First-principles data

* Ge2SiO6 (P42/mnm): evGW0 from r²SCAN least direct gap by evGW0 5.97 eV
* SrCa2Al6C6 (strontium calcium aluminum carbide) (Pnma): evGW0 from r²SCAN least direct gap by evGW0 2.48 eV
* HfSnO3 (hafnium tin oxide) (R-3): evGW0 from r²SCAN least direct gap by evGW0 5.47 eV
* LaZn3AlTi3O12 (R-3): evGW0 from r²SCAN least direct gap by evGW0 4.69 eV
* W3SeS5 (Cc): evGW0 from r²SCAN least direct gap by evGW0 1.78 eV
* AlSeF7 (P-1): evGW0 from r²SCAN least direct gap by evGW0 10.33 eV
* BeGeP2 (I-42d): evGW0 from r²SCAN least direct gap by evGW0 2.17 eV
* GaAlSb2 (I-42d): evGW0 from r²SCAN least direct gap by evGW0 1.69 eV
* Zn3(BO3)2 (P-1): evGW0 from r²SCAN least direct gap by evGW0 6.43 eV
* T2-MgAl2C2: evGW0 from r²SCAN least direct gap by evGW0 4.16 eV
* In2BP3O12 (P63/m): evGW0 from r²SCAN least direct gap by evGW0 7.85 eV
* (N2)(N2O4) (P21/c): evGW0 from r²SCAN least direct gap by evGW0 7.70 eV
* corundum-type Ga2O3: evGW0 from r²SCAN least direct gap by evGW0 5.77 eV; vs experimental value: smallest direct gap 5.32 eV (corundum)
* SrIn2P2 (strontium indium phosphide) (P63/mmc): evGW0 from r²SCAN least direct gap by evGW0 1.17 eV
* SrNb3F9 (strontium niobium fluoride) (P-1): evGW0 from r²SCAN least direct gap by evGW0 3.45 eV
* In3RhO6 (indium rhodium oxide) (Ia-3): evGW0 from r²SCAN least direct gap by evGW0 2.19 eV
* KAlSiTeSe3 (P1): evGW0 from r²SCAN least direct gap by evGW0 3.92 eV
* CaZn2P2 (calcium zinc phosphide) (P-3m1): evGW0 from r²SCAN least direct gap by evGW0 2.15 eV
* Sr3B2N4 (I4/mmm): evGW0 from r²SCAN least direct gap by evGW0 3.81 eV
* NaLi5O3 (sodium lithium oxide) (P4/nmm): evGW0 from r²SCAN least direct gap by evGW0 7.96 eV
* Mg2ZnO3 (Immm): evGW0 from r²SCAN least direct gap by evGW0 6.69 eV
* rutile-type ZnF2: evGW0 from r²SCAN least direct gap by evGW0 8.68 eV; vs experimental value: band gap 7.0 eV
* SrNb2Se4 (strontium niobium selenide) (Pbcm): evGW0 from r²SCAN least direct gap by evGW0 1.22 eV
* Mg2SiO4 (Fd-3m): evGW0 from r²SCAN least direct gap by evGW0 9.00 eV; vs experimental value: Mg2SiO4 (Pnma): optical gap 8.4 eV (optical absorption and reflectivity)
* Li2MgGeSe4 (I-4): evGW0 from r²SCAN least direct gap by evGW0 4.11 eV
* In2Al3P5 (Cmc21): evGW0 from r²SCAN least direct gap by evGW0 2.86 eV
* TlIn2(BO3)3 (P-3c1): evGW0 from r²SCAN least direct gap by evGW0 5.08 eV
* CdHSF (Pmn21): evGW0 from r²SCAN least direct gap by evGW0 3.50 eV
* Ga8SbBr8Cl7 (P2): evGW0 from r²SCAN least direct gap by evGW0 2.66 eV
* WSi2N4 (R-3m): evGW0 from r²SCAN least direct gap by evGW0 3.25 eV
* Ca3HfP2Se2 (Cmmm): evGW0 from r²SCAN least direct gap by evGW0 0.87 eV
* InGeAsO6 (P312): evGW0 from r²SCAN least direct gap by evGW0 4.95 eV